First-principles data

BaSrAl8 [Cmmm] was studied in DFT-HSE06, where its calculated energy gap equals 0.00 eV.
ZnTe (-0.5% biaxial strain parallel to (111)) was studied in r²SCAN+rVV10, where its calculated energy gap equals 1.90 eV. In the lab, unstrained ZnTe (F-43m) shows a band gap of 2.28 eV (298 K).
Within DFT-PBE, rock-salt SnAs [#225] (uniaxially strained by +1% along [001]) is found to have a calculated energy gap of 0.00 eV.
Within HSE06+D3(BJ), SrMg2N2 [#164] is found to have a calculated energy gap of 2.96 eV.
zinc-blende InSb [F-43m] was studied in r²SCAN+rVV10 (remark: doubtful: so small a gap may close between the k-points), where its calculated energy gap equals 0.09 eV. Measurements on it find a band gap of 0.17 eV (ZnS type, 298 K).
α-quartz SiO2 [P3121] (+3.6% uniaxial strain along [0001]) was studied in HSE06@PBE, where its calculated energy gap equals 7.57 eV. Measurements on unstrained SiO2 (quartz, P3121) find a band gap of 9.0 eV (approximate).
Within GW (G₀W₀@PBE), BaSr3O4 [Pm-3m] is found to have a calculated energy gap of 3.78 eV.
high-pressure rhombohedral KO3Cl was studied in DFT-HSE06, where its calculated energy gap equals 6.69 eV. In the lab, KO3Cl (P21/m) shows a band gap of 8.0 eV (reflection and photoemission yield spectra).
Within HSE06@PBE, Ga2AlP2Sb [#119] (lattice fixed to that of Ga2AlP2As) is found to have a calculated energy gap of 1.34 eV.
Within DFT-HSE06, BeSO4 [I-4] is found to have a calculated energy gap of 9.04 eV.
β-Mg2Si (-1% biaxial strain parallel to (110)) was studied in DFT-HSE06, where its calculated energy gap equals 0.49 eV. Experiment gives unstrained Mg2Si (Fm-3m) a band gap of 0.77 eV (extrapolated to 0 K).
Within GW (G₀W₀@PBE), rock-salt NaF [Fm-3m] is found to have a calculated energy gap of 10.67 eV. Experimentally, it has a band gap of 11.6 eV (NaCl structure).
Cs2RbI3 [#164] was studied in HSE06@PBE, where its calculated energy gap equals 4.73 eV.
Within DFT-PBE, gray antimony (Sb) is found to have a calculated energy gap of 0.00 eV. When Sb (amorphous) is measured, the band gap is 0.1 eV.
rutile ZnF2 [#136] (at 12 gigapascals) was studied in AM05, where its calculated energy gap equals 3.70 eV. In the lab, ZnF2 (P42/mnm) at ambient pressure shows a band gap of 7.0 eV.
wurtzite CdSe [P63mc] was studied in DFT-PBEsol, where its calculated energy gap equals 0.50 eV. Measurements on it find a band gap of 1.7 eV (hexagonal).
B1 BaS (+1% biaxial strain parallel to (001)) was studied in HSE06@PBE, where its calculated energy gap equals 3.02 eV. Measurements on unstrained BaS (Fm-3m) find a band gap of 4.0 eV.
Within DFT-PBEsol, Li5Cd2 [#166] is found to have a calculated energy gap of 0.00 eV.
Within WC, AuZnAs [#216] is found to have a calculated energy gap of 0.00 eV.
TiBr2 [#225] was studied in HSE06+D3(BJ), where its calculated energy gap equals 2.96 eV.
NaCl (at 6 gigapascals) was studied in GW (G₀W₀@PBE), where its calculated energy gap equals 8.78 eV. When NaCl (Fm-3m) at ambient pressure is measured, the band gap is 8.9 eV.
Within DFT-PBE, alpha-MoB2 (at 12 gigapascals) is found to have a calculated energy gap of 0.00 eV. In experiments on MoB2 (hexagonal, P6/mmm) at ambient pressure, the band gap is 0 eV (metallic, no gap).
Within DFT-PBEsol, Ca3PCl3 perovskite is found to have a calculated energy gap of 1.66 eV.
Within rev-vdW-DF2, TiSb2 [I4/mcm] (+1.5% biaxial strain in the (001) plane) is found to have a calculated energy gap of 0.00 eV.